Calculated properties

crystal  symmetry  case  method  remark  result  experiment
MgZn₂S₃  P3m1  -  r2SCAN  -  isotropic shear modulus μ (Hill approximation) 29.21 GPa; Young's modulus (Voigt–Reuss–Hill average) 77.14 GPa; elastic stiffness c11 119.7 GPa; elastic stiffness c12 50.69 GPa; elastic stiffness c13 42.88 GPa  -
Ga5P2As2Sb  I-4m2  +3.6% biaxial strain in the (001) plane  PET-OMAD-S (machine-learned potential)  -  strain energy 16.91 meV/atom; mean in-plane stress (negative in compression) 3.129 GPa  -
TiCoSi  Pnma  [100], [010] shear strain component = +2.4%  PBEsol  -  calculated energy gap 0.00 eV  -
CaBaZr2O6  Amm2  -  SevenNet-l3i5 (machine-learned potential)  -  relative total energy (P4/mmm phase taken as zero) -36.99 meV/atom  -
IrCo₂NiAl₄  Pmm2  -  PBE  -  density of electronic states g(E) within roughly 0.2 eV on either side of the Fermi level 0.483 states/eV per atom; spin polarization near the Fermi level 13.28 %; maximum site-projected spin moment 0.457 μB  -
ordered GaSe₀.₅S₀.₅  P6₃mc  -  r²SCAN+D4  -  m_e* 0.47 m₀  -
KCuVN₂  P4̄m2  -1% biaxial strain parallel to (001)  PBEsol  doubtful  spin polarization near the Fermi level 15.16 %; maximum site-projected spin moment 0.675 μB  -
NbW  Cmmm  +1.5% uniaxial strain along [010]  PBE  -  atomic volume 17.0 Å^3/atom  -
ordered In₀.₅Al₀.₅P₀.₇₅As₀.₂₅  Pmm2  -  HSE06@PBE  -  calculated energy gap 1.93 eV  -
PbCd₂S₃  Cc  ordered Cc structure  LDA  doubtful: it includes the strain energy of another functional's geometry  energy relative to the ordered Imm2 structure -7.816 meV/atom  -
AgAu₂  Immm  -4.5% biaxial (001) strain at constant perpendicular cell length  PBEsol  -  wavenumber of the lowest-lying optical phonon at the Brillouin zone centre (negative if imaginary) 89.28 cm-1  -
ordered Zr₀.₅Ti₀.₅Si  Pmn2₁  -3% [010] uniaxial strain  PET-OMAD-S (machine-learned potential)  -  atomic volume 15.7 Å^3/atom  -
ordered W₀.₅Mo₀.₅S₂  P6̄m2  at the lattice parameters of WVS₄  PBE+D3(BJ)  -  average nearest-neighbor distance 2.399 Å; average nearest-neighbor distance at the 6-coordinate Mo site 2.395 Å  -
In8P7As  R3  -3.6% uniaxial strain along [0001]  r2SCAN  -  atomic volume 23.5 Å^3/atom  -
antifluorite Li₂Te  -  +0.75% [001] uniaxial strain  PET-MAD-S 1.6 (machine-learned potential)  -  strain energy 0.181 meV/atom; σ (uniaxial, tension positive) 0.316 GPa  -
ordered AlTe₀.₂₅Se₀.₅S₀.₂₅  P3m1  -  PET-MAD-S 1.6+D3(BJ) (machine-learned potential)  without LO-TO splitting  maximum zone-center phonon frequency (no LO-TO splitting) 450 cm-1  -
B6N5P  P-6m2  -  PBE+D3(BJ)  -  hole effective mass m_h* harmonically averaged over directions 0.103 m₀  -
L12 Ni₃Pt  Pm3̄m  -  r2SCAN  -  density of electronic states g(E) within roughly 0.2 eV on either side of the Fermi level 1.267 states/eV per atom; avg. Fermi velocity v_F 2.881 10⁵ m/s; spin polarization near the Fermi level -75.26 %; maximum site-projected spin moment 0.870 μB  -
MnNi  P4/mmm  at the lattice parameters of MnPd  LDA  -  magnetization M 0.00 μB per atom  -
Co₂MoVP₄  P6̄m2  +3% [0001] uniaxial strain  LDA  -  density of electronic states g(E) within roughly 0.2 eV on either side of the Fermi level 0.430 states/eV per atom; strain energy 10.09 meV/atom; σ (uniaxial, tension positive) 8.766 GPa  -
MgZn3S4  Pm  Pm order with 42% unlike pairs  SevenNet-l3i5+D3(BJ) (machine-learned potential)  -  energy relative to the ordered Pmn21 structure 2.078 meV/atom  -
BaCu  P63/mmc  -  MACE-MPA-0 (machine-learned potential)  -  atomic volume 37.0 Å^3/atom  -
TiCo₂Al  P4/mmm  -  r2SCAN  -  atomic volume 12.3 Å^3/atom  -
ordered Hf₀.₅Zr₀.₅O₂  P4̄m2  -0.8% [110] uniaxial strain  PBEsol  -  atomic volume 10.9 Å^3/atom  -
SnGeCO  R3m  -  PBEsol  -  atomic volume 14.6 Å^3/atom  -
ordered Hf₁.₅Zr₁.₅N₂O₃  Cm  +3% [010] uniaxial strain  PET-MAD-S 1.6 (machine-learned potential)  -  strain energy 7.700 meV/atom; σ (uniaxial, tension positive) 5.938 GPa  -
ordered AlAs₀.₆Sb₀.₄  C2  -  PET-OMAD-S+D3(BJ) (machine-learned potential)  -  heat of formation -0.21 eV atom⁻¹  -
CoCu  P-6m2  -  PBE  -  B_0 166 GPa  -
rutile NbO₂  -  -  PBE  -  atomic volume 12.0 Å^3/atom  NbO2 (I41/a): volume = 11.68 Å³/atom (diffraction)
CdZnSeTe  P3m1  +1% biaxial strain in the (0001) plane  LDA  -  strain energy 1.346 meV/atom; mean in-plane stress (negative in compression) 0.883 GPa  -
Nb₂CN  P3m1  -2% [11̄00] uniaxial strain  PET-OMat-S (machine-learned potential)  -  atomic volume 13.9 Å^3/atom  -
WMoS2Te2  P-6m2  -0.5% biaxial strain in the (10-10) plane  rev-vdW-DF2  -  strain energy -0.025 meV/atom; mean in-plane stress (negative in compression) -0.271 GPa  -